Simulation summary

MACE-MPA-0+D3(BJ) (machine-learned potential) predicts that AlAsSe3 in #12 has a volume of 25.7 Å³ per atom.

When unstrained Ga2CaO4 (phase not stated) is measured, the refractive index is 1.751 (at 589 nm, least principal value). r²SCAN predicts that Ga2CaO4 in #63 (with the lattice vectors of CaIn2O4) has a lowest optical phonon at the zone centre (negative if imaginary) of -271.5 cm⁻¹, a mean electronic relative permittivity of 4.546 and a long-wavelength refractive index (mean over directions) of 2.132.

DD-RSH-CAM+SOC gives MgLu2TiO6 in R-3 a calculated smallest direct gap of 6.668 eV.

LDA (VWN)+SOC gives Zn2Pt in #164 a calculated band gap of 0.00 eV.

PBE0-1/3 gives InSiO3 in #162 a volume of 13.3 Å³ per atom.

r²SCAN gives Co4Ru3Ni in #21 a formation energy of 0.16 eV per atom.

GGA-PBEsol predicts that Al4AsSb3 in #38 (remark: without LO-TO splitting) has a highest zone-center phonon frequency of 348 cm⁻¹.

Experimentally, unstrained Ti3La4O12 (R-3) has a band gap of 3.9 eV (powder, diffuse reflectance). HSE predicts that Ti3La4O12 in #148 (+1.2% (11-20) biaxial strain) has a calculated smallest direct gap of 4.566 eV.

r²SCAN gives RhFeBaP2 in #119 a formation energy of -0.92 eV per atom.

HSE gives ZnLa2VO6 in R-3 a volume of 12.0 Å³ per atom.

PBEsol+D3(BJ) predicts that Ca2Au3Ga in Cm (remark: doubtful: it includes the strain energy of another functional's geometry) has a formation energy of -0.69 eV per atom.

GGA-PBEsol predicts that InAlS2 in C2/c has a bulk modulus of 24 GPa.